First-principles data

## Zr₃MoC₄ (C2/m, No. 12), +4.5% uniaxial strain along [001]
DFT (PBEsol) results
volume per atom: 12.3 Å³/atom

## Hf₂ZrTiO₈ (P2, No. 3)
PET-OMat-S (machine-learned potential) results
volume per atom: 13.7 Å³/atom

## SnGe₃SSe₃ (Pm, No. 6), at 4 GPa
DFT (LDA) results
volume per atom: 20.9 Å³/atom

## WTiC (R3m, No. 160)
DFT (PBEsol) results
volume per atom: 12.4 Å³/atom

## ordered Sn₀.₅Ge₀.₅O₂ (Cmmm, No. 65), +1.6% uniaxial strain along [100]
DFT (PBE) results
volume per atom: 11.3 Å³/atom

## ordered Si₀.₅Ge₀.₅ (Imm2, No. 44), -1% biaxial strain in the (001) plane
GFN1-xTB (tight binding) results
volume per atom: 24.0 Å³/atom

## ordered In₀.₇₅Ga₀.₂₅P (P-43m, No. 215)
DFT (PBE) results
volume per atom: 25.0 Å³/atom

## L12 MnPt₃ (Pm-3m, No. 221)
SevenNet-l3i5 (machine-learned potential) results
volume per atom: 15.2 Å³/atom
expt.: volume 14.80 Å³/atom (diffraction)